First-principles data

- Ge2Si5C [Pm]: PBE density of states within about 0.2 eV of the Fermi level 0.117 states/eV per atom
- YFe2 [P63/mmc], +2.25% biaxial strain in the (0001) plane: PBE density of states within about 0.4 eV of the Fermi level 1.028 states/eV per atom, spin polarisation near the Fermi level -20.56 %, largest spin moment on one atom 1.928 μB; vs observed: unstrained YFe2 (cubic, Fd-3m): ordered moment 1.77 μB (for Fe, from net magnetization and neutron Y moment)
- TaNb2CO2 [Cm], +1.5% axial strain in the [010] direction: PW91 calculated band gap 0.00 eV
- Ba3Sn2O7 [I4/mmm]: LDA electron effective mass 0.36 electron masses
- MgSnSeTe [P4/mmm], +1.5% [110] uniaxial strain, lateral dimensions fixed: PBE mean distance to the nearest neighbour 2.988 Å, shortest distance from Mg to its first shell of neighbours 2.988 Å, longest distance from Mg to its first shell of neighbours 3.053 Å
- MnPd2Sb [P4/mmm], ↑↓↑↓ spin stacking of (110) planes: PW91 (remark: doubtful: it includes the strain energy of another functional's geometry) energy relative to the ferromagnetic start -106.7 meV per Mn atom
- ordered Sn0.25Si0.75 [Fmm2], +2% axial strain in the [001] direction: PBEsol (remark: without LO-TO splitting) highest zone-center phonon 472 cm⁻¹
- Si2N2O [Cmc2_1]: SevenNet-0+D3(BJ) (machine-learned potential) formation energy -1.75 eV per atom; vs observed: formation enthalpy -887.5 kJ/mol, or -1.84 eV/atom (sinoite, 298.15 K)
- CaMgW2O8 [I-4]: PET-OMAD-S (machine-learned potential) lowest optical phonon at the zone centre (negative if imaginary) 72.60 cm⁻¹
- ferrite (Fe), (001) biaxial strain, ε = +3%: PBEsol magnetic moment 2.21 μB per atom; vs observed: unstrained Fe (Im-3m): saturation moment per atom 2.18 μB (mean moment per iron atom)
- TiC [P3m1]: GFN1-xTB (tight binding) volume 10.7 Å³ per atom; vs observed: TiC (Fm-3m): volume 10.13 Å³/atom (diffraction)
- BiSbSTe2, 2D sheet, in-plane strain: +4.5%, biaxial: PBEsol (remark: doubtful) ionization energy 5.45 eV